First-principles data

- BiMoN3 in No. 26, in the unit cell of YMoN3: r2SCAN+SOC calculated minimum direct energy gap 1.184 eV
- AgCuGa2O4 in No. 187, -3.6% (0001) biaxial strain, out-of-plane dimension fixed: TASK (remark: doubtful: the differences between the cells may be largely numerical noise or rounding) calculated minimum direct energy gap 2.115 eV
- BiCa in No. 194, biaxially strained by +1.6% in the (0001) plane: HSE06 (remark: doubtful: the k-points may have missed a band edge, or a crossing of bands) calculated minimum direct energy gap 0.500 eV
- O4PtSn in No. 65: HSE06 calculated minimum direct energy gap 1.410 eV
- As2Mg2Zn in No. 156: HISS+SOC calculated minimum direct energy gap 1.706 eV
- S2SeTeZn4 in No. 6: DD-RSH-CAM calculated minimum direct energy gap 2.407 eV
- Ag3BiMg2O6 in No. 12: HSE06 calculated minimum direct energy gap 1.571 eV
- ordered PbSe0.8Te0.2 in No. 12, -0.75% [001] uniaxial strain: HISS calculated minimum direct energy gap 0.952 eV, elastic strain energy 0.274 meV/atom, uniaxial stress (tension positive) -0.382 GPa
- Br6GePbTl2 in No. 146: DD-PBE0 calculated minimum direct energy gap 3.305 eV
- Cl6K3Sc in No. 148, +1.6% [0001] uniaxial strain: HSE12 calculated minimum direct energy gap 6.409 eV, elastic strain energy 0.447 meV/atom, uniaxial stress (tension positive) 0.292 GPa
- Li2Se4SnTh in No. 10: HSE06 calculated minimum direct energy gap 1.544 eV
- stannite Cu2GeHgS4 in No. 121, shear strain of +1.12% between the [001] and [110] directions: r2SCAN calculated minimum direct energy gap 0.304 eV [measured: unstrained Cu2GeHgS4 (high-temperature orthorhombic, Pmn21): band gap 1.6 eV]
- chalcopyrite As2SnZn: HLE16 calculated minimum direct energy gap 0.345 eV [measured: band gap 0.7 eV (polycrystal, thermal gap from Arrhenius slope of high-temperature conductivity)]
- CsFH2Sr in No. 123, +3% (001) biaxial strain, out-of-plane dimension fixed: r2SCAN calculated minimum direct energy gap 3.263 eV
- Al4C4Si in No. 186, +2.25% strain along the [11-20] axis, no transverse cell relaxation: TASK calculated minimum direct energy gap 2.454 eV [measured: unstrained Al4C4Si (hexagonal wurtzite-type Al4C4Si, P63mc): smallest direct gap 3.2 eV (phase modulated spectroscopic ellipsometry)]
- GeSi3 in Cmcm, -0.75% biaxial strain in the (001) plane: r2SCAN0 calculated minimum direct energy gap 1.872 eV